Calculated properties

| Compound | Symmetry | expt. | Theory | Result |
|---|---|---|---|---|
| CuAl | Pnma | CuAl (C2/m): Young's modulus = 155 GPa; CuAl (body-centered orthorhombic): density = 5.13 g/cm³ | r2SCAN | shear modulus 63.5 GPa; Young's modulus 163 GPa; Poisson ratio 0.28; density 5.65 g/cm³; hydrostatic bulk modulus 119 GPa; universal anisotropy index 0.87 |
| RhPt6Ge | Fmmm | - | r2SCAN | permittivity at 633 nm (ε1) -18; permittivity at 633 nm (ε2) 26 |
| RbKSbF5 | Cmcm | - | r2SCAN+rVV10 | hole mass (along c) 6.3 m_e; hole mass (along b) 15 m_e; hole mass (along a) 19 m_e |
| Ag2MnGeTe4 | I-42m | - | r2SCAN+rVV10 | field gradient Vzz (Ge) 0.71 ×10²¹ V/m²; field gradient's asymmetry (Ge) 0.14; quadrupole coupling size (Ge) 3.36 MHz; highest NQR line (Ge) 0.559 MHz; field gradient Vzz (Te) 48.4 ×10²¹ V/m²; field gradient's asymmetry (Te) 0.16 |
| sillenite Bi12GeO20 | - | C11 = 128.48 GPa (single crystal), C12 = 30.5 GPa (single crystal, constant electric field), C44 = 25.5 GPa (single crystal, 300 K) | r2SCAN | elastic constant (C11) 128 GPa; elastic constant (C12) 29.4 GPa; elastic constant (C44) 25.2 GPa |
| ScZrAg4 | P4/mmm | - | r2SCAN | states at the Fermi level 0.30 per eV per atom |
| LaPtAlGe | Cmcm | - | r2SCAN | formation energy -1.13 eV per atom |
| Cs2YbCl4 | I4/mmm | - | r2SCAN+rVV10 shifted to the HSE06 gap | refractive index at long wavelengths 1.64; electronic permittivity 2.71; refractive index at 589 nm 1.68; birefringence at long wavelengths 0.017; birefringence at 589 nm 0.026; Abbe number 21 |
| LaYPt4In2 | P-6m2 | - | r2SCAN | reflectance (450 nm) 43 %; reflectance (550 nm) 46 %; reflectance (633 nm) 54 %; reflectance (650 nm) 56 % |
| carbonyl sulfide (COS) | R3m | - | r2SCAN+rVV10 | electron mass (in the ab plane) 4.0 m_e; electron mass (along c) 1.4 m_e |
| NaEuPd4 | F-43m | - | r2SCAN | magnetisation 0.70 T; spin polarisation at Fermi level 66 % |
| YZr3F15 | C2/c | - | r2SCAN | electron mass (at 17° from c) 5.5 m_e; electron mass (at 17° from the normal to the bc plane) 11 m_e; electron mass (along b) 28 m_e |
| Pt2TiSn | Cmcm | - | r2SCAN | nearest neighbours (Pt–Ti) 2.73 Å; nearest neighbours (Pt–Sn) 2.76 Å |
| Cs4InBr7 | C2 | - | r2SCAN+rVV10 | band centre from the valence band top (filled shells, Br 4p) -1.42 eV |
| Ti10Sn3Bi3 | P-62m | - | r2SCAN | mean Bader charge (Ti) 0.95 e; mean Bader charge (Sn) -1.66 e; mean Bader charge (Bi) -1.51 e |
| ordered SnSe0.5S1.5 | Pm | - | r2SCAN+rVV10 | mean Bader basin volume (Sn) 15.0 Å³; mean Bader basin volume (Se) 30.1 Å³; mean Bader basin volume (S) 27.8 Å³ |